How well do first-principles methods describe C4H6O2N2 (P21/c)?

### Volume
| source | value | notes |
|---|---|---|
| r²SCAN+rVV10 | 7.88 Å³/atom | calculated |
| experiment | 8.22 Å³/atom | 120 K, diffraction |
| experiment | 8.81 Å³/atom | 293 K, diffraction |
| experiment | 8.28 Å³/atom | 123 K, diffraction |